Calculated properties

K3CrF7 (P4/mbm), +3% uniaxial strain along [100] | DFT-PBE | maximum spin magnetic moment on a single atom 1.844 Bohr magnetons | strain energy Es -0.963 meV per atom | uniaxial stress σ (positive in tension) 0.212 GPa
Ni5AuZn6 (Pmmm) | DFT (LDA) | volume 11.7 Å^3/atom
MoTeO6 (Pmn21), (010)-plane biaxial strain: -1.5% | rev-vdW-DF2 | volume 12.0 Å^3/atom
ordered Ga0.5Al0.5Sb (P3m1), (11-20)-plane biaxial strain: -1% | PBE+D3(BJ) | calculated energy gap 0.16 eV
CaMgHf2P4 (P4/mmm) | WC (remark: doubtful: it includes the strain energy of another functional's geometry) | formation enthalpy -1.00 eV/atom
tetragonal perovskite barium metatitanate | DFT-HSE06 | calculated energy gap 3.29 eV [measured: band gap 3.3 eV (tetragonal)]
silicon(IV) oxide (Ima2), (001)-plane biaxial strain: +1.6% | DFT-PBEsol | calculated density 1.762 g/cm³ | average nearest-neighbor distance 1.620 Å | d_min(Si–first shell) 1.616 Å | first-shell Si bond distance (max.) 1.629 Å [measured: unstrained SiO2 (hexagonal): density 2650 kg/m³ (298 K)]
Ba3Sn2TiO9 (P4/mmm), (100)-plane biaxial strain: -0.8% | DFT-PBEsol (remark: doubtful) | hole conductivity effective mass (directional harmonic mean) 1.171 m0
rock-salt zirconium(III) nitride (Fm-3m), (001)-plane biaxial strain: +2.4% | DFT-r2SCAN | minimum optical phonon frequency ω_min at the Γ point (imaginary modes negative) 424.2 cm⁻¹
TaNbAsP (Imm2), (001)-plane biaxial strain: +1.5%, cell clamped out of plane | vdW-DF (remark: doubtful: the average over energy may be far from the value at the Fermi level itself, and can even change the other way) | DOS near EF (about ±0.2 eV) 0.176 states/eV per atom
YSc2AlN4 (C2), (100)-plane biaxial strain: +1.5%, cell clamped out of plane | PET-MAD-S 1.6 (machine-learned potential) | strain energy Es 7.648 meV per atom | average in-plane stress (tensile positive) 6.828 GPa
B2 TaMo | EAM (force field) | volume 16.7 Å^3/atom
WCu (Pmma), in the WIr lattice | DFT-PBEsol | average nearest-neighbor distance 2.667 Å | average of the 12 shortest interatomic distances from the Cu site 2.750 Å
zirconium(IV) silicate (F-43m) | HSE06@PBE | calculated minimum direct band gap 6.455 eV
PNbSb2O10 (Pm) | SevenNet-l3i5 (machine-learned potential) | formation enthalpy -1.57 eV/atom
Sn5MgO6 (P4mm) | PBEsol+D3 | calculated energy gap 0.41 eV
InGaAlSb3 (Cm) | PBE+D3 | volume 31.7 Å^3/atom
Ru4CoNiAl6 (Cmmm) | DFT-PBEsol | length of lattice vector a 4.115 Å | lattice parameter b 12.36 Å | lattice constant c 5.987 Å | calculated density 7.461 g/cm³ | average nearest-neighbor distance 2.518 Å | d_min(Ni–first shell) 2.546 Å
InAl3As4 (Amm2), -1.5% biaxial strain in the (010) plane, other dimensions held | DFT-PBEsol | strain energy Es 5.688 meV per atom | average in-plane stress (tensile positive) -2.571 GPa
hexagonal tripotassium antimonide, under 4 GPa pressure | DFT-r2SCAN | volume 35.3 Å^3/atom [measured: K3Sb (P63/mmc) at ambient pressure: volume 42.02 Å³/atom (diffraction)]
TiTaCSi (R3m) | revPBE | DOS near EF (about ±0.2 eV) 0.585 states/eV per atom | avg. Fermi velocity vF 4.377 10⁵ m/s
HfSnO4 (P2/c) | rSCAN (remark: doubtful: it includes the strain energy of another functional's geometry) | formation enthalpy -2.90 eV/atom
indium(II) telluride (P-6m2) | PET-OMat-S+D3(BJ) (machine-learned potential) | arithmetic mean of the Voigt and Reuss shear moduli 13.03 GPa | Young's modulus (Voigt–Reuss–Hill average) 33.22 GPa | second-order elastic constant C11 49.83 GPa | second-order elastic constant C12 19.54 GPa | second-order elastic constant C13 12.80 GPa | second-order elastic constant C33 35.88 GPa
IrCu (P-6m2) | DFT-r2SCAN | DOS near EF (about ±0.2 eV) 1.166 states/eV per atom | avg. Fermi velocity vF 3.036 10⁵ m/s